First-principles data

BiAlSr2O6 [#87] was studied in HSE06, where its average volume per atom equals 12.5 Å^3/atom.
Within MEAM (force field), CoCr [#123] (remark: doubtful: it relaxed to a cell whose proportions differ from the given one's by over 8%) is found to have an average volume per atom of 11.3 Å^3/atom.
Al4GaNP4 [Imm2] (+2% uniaxial strain along [001]) was studied in GGA-PBEsol, where its average volume per atom equals 18.3 Å^3/atom.
Pd2SnSeS2 [#12] was studied in PET-OMat-S (machine-learned potential), where its average volume per atom equals 21.4 Å^3/atom.
RhNiMnTa [#119] (-0.75% uniaxial strain along [001]) was studied in GGA-PBEsol, where its average volume per atom equals 13.1 Å^3/atom.
Zr4RuAu [P4/mmm] was studied in GGA-PBEsol, where its average volume per atom equals 19.4 Å^3/atom.
Pt2MoCrTi4 [#123] was studied in GGA-PBEsol, where its average volume per atom equals 14.8 Å^3/atom.
Within rev-vdW-DF2, AlRuTi [#38] is found to have an average volume per atom of 15.4 Å^3/atom.
PtCoFe2La2B4 [#21] (-1.5% uniaxial strain along [001]) was studied in PET-MAD-S 1.6 (machine-learned potential), where its average volume per atom equals 14.0 Å^3/atom.
Within LDA, AuMgBaSi2 [#119] is found to have an average volume per atom of 20.8 Å^3/atom.
Al5In2P7 [#160] was studied in PET-OMAD-S (machine-learned potential), where its average volume per atom equals 21.8 Å^3/atom.
Within rev-vdW-DF2, W3TaSSe7 [#156] (-1.5% uniaxial strain along [11-20]) is found to have an average volume per atom of 20.4 Å^3/atom.
Within SCAN+rVV10, PbPtTi [#216] is found to have an average volume per atom of 20.1 Å^3/atom.
Bi2SbTe3 [P-3m1] was studied in r²SCAN+rVV10, where its average volume per atom equals 34.3 Å^3/atom.
Within r²SCAN, TiZnF6 [#225] (at 12 GPa) is found to have an average volume per atom of 13.3 Å^3/atom.
KAgPtF6 [P312] (+1% biaxial strain in the (0001) plane) was studied in r²SCAN, where its average volume per atom equals 17.4 Å^3/atom.
Within vdW-DF-C09, KLi3S2 [R-3m] is found to have an average volume per atom of 18.5 Å^3/atom.
Within GGA-PBEsol, Cu10Ag4PtNi [#6] (-3% uniaxial strain along [001]) is found to have an average volume per atom of 12.8 Å^3/atom.
Sn4Au3CuLa2 [#115] (-1.6% biaxial strain in the (110) plane) was studied in MACE-MPA-0 (machine-learned potential), where its average volume per atom equals 24.1 Å^3/atom.
Within rev-vdW-DF2, Pt2Zr3S7Se3 [#156] is found to have an average volume per atom of 21.7 Å^3/atom.
Within r²SCAN, In2Au4BiSb [Amm2] is found to have an average volume per atom of 22.4 Å^3/atom.
When SnCdCu2Se4 (I-42m) is measured, the volume is 24.26 Å³/atom (diffraction). SnCdCu2Se4 [#42] was studied in r²SCAN, where its average volume per atom equals 24.6 Å^3/atom.
Within HSE06, Cs4Cu2PBi [#38] is found to have an average volume per atom of 38.3 Å^3/atom.
Experimentally, TiBaO3 (Pm-3m) has a volume of 13.14 Å³/atom (298 K, diffraction). Within HSE06, cubic perovskite TiBaO3 is found to have an average volume per atom of 12.6 Å^3/atom.
Within PET-OMat-S (machine-learned potential), Sc4GaC2Bi [P-6m2] is found to have an average volume per atom of 18.3 Å^3/atom.
PtNiTi6 [#200] was studied in r²SCAN, where its average volume per atom equals 15.4 Å^3/atom.
In experiments on unstrained Mn4N (Pm-3m), the volume is 11.57 Å³/atom (diffraction). Within GGA-PBEsol, Mn4N [#221] (+3% biaxial strain in the (110) plane) (remark: doubtful) is found to have an average volume per atom of 10.5 Å^3/atom.
ZnCuSrGe2 [#119] was studied in r²SCAN, where its average volume per atom equals 19.2 Å^3/atom.
Within GGA-PBEsol, Pb2SnHgTe4 [Cmmm] is found to have an average volume per atom of 31.3 Å^3/atom.
FeNb8 [#69] (at 8 GPa) was studied in GFN1-xTB (tight binding), where its average volume per atom equals 16.8 Å^3/atom.
Hf2TiS4Se2 [P3m1] was studied in LDA, where its average volume per atom equals 20.4 Å^3/atom.
Within HSE06, ordered Ru2Si0.5Ge0.5 [#26] is found to have an average volume per atom of 13.2 Å^3/atom.